Computed values

## purple plague (Al$_2$Au) (Fm-3m, no. 225), +2% biaxial strain in the (111) plane
r²SCAN results
volume: 18.5 Å³ per atom
lab value: unstrained Al2Au (Fm-3m): volume 18.00 Å³/atom (diffraction)

## yttrium cobalt phosphide Y$_2$Co$_5$P$_2$ (P4/mmm, no. 123), -1.5% biaxial strain in the (001) plane
r²SCAN results
net moment: 0.13 μB per atom

## scandium antimonide ScSb (P6$_3$/mmc, no. 194), started as NiAs type
MS1 results
density of states within about 0.2 eV of the Fermi level: 0.189 states/eV per atom
mean Fermi velocity: 5.205 10⁵ m/s
energy relative to the rocksalt structure: -2.62 meV/atom

## KLaTi2O6 (Amm2), started as Amm2
PBEsol results
energy of formation: -3.19 eV per atom